{"formula": "In2Al3As5", "sg": "R3m", "case": "-4.5% biaxial strain in the (0001) plane, other dimensions held", "xc": "DFT (PBEsol)", "theoretical energy band gap [eV]": 0.61}
{"formula": "ZnTe", "sg": "P6_422", "xc": "r2SCAN+D3(BJ)", "remark": "doubtful: it includes the strain energy of another functional's geometry", "E − EWZ [meV atom⁻¹]": 143.1}
{"formula": "FeCo3PtNi3", "sg": "P4mm", "xc": "DFT (PBE)", "cell volume per atom [Å3/atom]": 11.7}
{"formula": "Ruddlesden-Popper Sr2ZrO4", "case": "ε_[001] = -2.4%, uniaxial", "xc": "DFT (PBEsol)", "cell volume per atom [Å3/atom]": 15.0}
{"formula": "Co6ZrSiGe5", "sg": "P-6m2", "xc": "PET-OMat-S (machine-learned potential)", "elastic constant C44 [GPa]": 72.64}
{"formula": "AuCl", "case": "nanosheet", "xc": "RPBE", "theoretical lowest direct bandgap [eV]": 2.594}
{"formula": "TiWO5", "sg": "Pmc2_1", "xc": "HSEsol", "theoretical energy band gap [eV]": 1.94}
{"formula": "AlGaHfMoO8", "sg": "Cm", "case": "+1.2% biaxial strain parallel to (010)", "xc": "vdW-DF-C09", "theoretical energy band gap [eV]": 1.65}
{"formula": "pyrite-type HAlO2", "case": "Pa-3 starting geometry", "xc": "DFT (PBEsol)", "remark": "doubtful", "lowest zone-centre optic mode frequency (negative when imaginary) [cm-1]": 164.8}
{"formula": "SnSSe", "sg": "Cm", "case": "+2% biaxial strain in the (001) plane, other dimensions held", "xc": "PBE+D3(BJ)", "electron band mass [m_0]": 0.35}
{"formula": "CrTi3MoN5", "sg": "I4mm", "xc": "DFT (PBEsol)", "remark": "not the ground state", "formation energy per atom [eV atom⁻¹]": -1.32}
{"formula": "Pb2HfTiO6", "sg": "P4mm", "xc": "GW (G0W0@PBE)", "theoretical energy band gap [eV]": 2.84}
{"formula": "WTiS3Se", "sg": "P3m1", "case": "external pressure of 3 GPa", "xc": "rev-vdW-DF2", "relative change in volume ΔV/V0 [%]": -5.463}
{"formula": "M'-LuTaO4", "sg": "P2/c", "case": "ε_[010] = +0.5%, uniaxial", "xc": "LAK", "electron band mass [m_0]": 2.11}
{"formula": "TiMo2SnTe8", "sg": "C2/m", "xc": "DFT (PBEsol)", "mass per unit volume [g/cm^3]": 6.885, "average nearest-neighbour interatomic distance [angstrom]": 2.737, "unit-cell parameter a [angstrom]": 12.73, "lattice parameter b [angstrom]": 7.131, "cell length c [angstrom]": 8.458, "lattice parameter β (conventional cell) [degrees]": 119.9}
{"formula": "Pt2Sn", "sg": "P6_3/mmc", "case": "external pressure of 20 GPa", "xc": "MACE-MPA-0 (machine-learned potential)", "cell volume per atom [Å3/atom]": 16.0}
{"formula": "ordered In0.25Ga0.75N", "sg": "P3m1", "case": "ε_[0001] = -1.6%, uniaxial", "xc": "DFT (LDA)", "theoretical lowest direct bandgap [eV]": 0.520, "lab value": "In0.25Ga0.75N (alloy, P63mc): band gap = 2.55 eV (film, 105 nm, 295 K, optical transmission)"}
{"formula": "CuAu-ordered In0.5Ga0.5Sb", "xc": "PBE+D3(BJ)", "lowest zone-centre optic mode frequency (negative when imaginary) [cm-1]": 39.31}
{"formula": "Hf2ZrTiO8", "sg": "Pm", "case": "+4.5% biaxial strain in the (010) plane", "xc": "SevenNet-0+D3(BJ) (machine-learned potential)", "energy relative to the unstrained structure [meV atom⁻¹]": 36.25, "average of the two in-plane principal stresses (tension taken as positive) [GPa]": 10.31}
{"formula": "HfSeTe", "sg": "P-6m2", "xc": "PBE+D3(BJ)", "formation energy per atom [eV atom⁻¹]": -0.90}
{"formula": "Cd3BeS3Se", "sg": "R3m", "xc": "DFT (PBEsol)", "mass per unit volume [g/cm^3]": 4.825, "average nearest-neighbour interatomic distance [angstrom]": 2.294, "unit-cell parameter a [angstrom]": 7.943, "cell length c [angstrom]": 9.853, "average nearest-neighbor distance at the 4-coordinate Be site [angstrom]": 2.168}
{"formula": "Mg2Zn3S5", "sg": "R3m", "case": "-1.5% biaxial strain in the (0001) plane", "xc": "PET-MAD-S 1.6+D3(BJ) (machine-learned potential)", "cell volume per atom [Å3/atom]": 20.1}
{"formula": "tetradymite-type Sb2SeTe2", "case": "+0.75% biaxial strain parallel to (0001)", "xc": "PBE+D3(BJ)", "cell volume per atom [Å3/atom]": 29.9, "lab value": "unstrained Sb2SeTe2 (R-3m): volume = 30.32 Å³/atom (302 K, diffraction)"}
{"formula": "SrIr2", "sg": "Fd-3m", "case": "+2% (001) biaxial strain, out-of-plane dimension fixed", "xc": "DFT (PBE)", "D(E) averaged from about 0.2 eV below to about 0.2 eV above EF [states/eV per atom]": 1.067}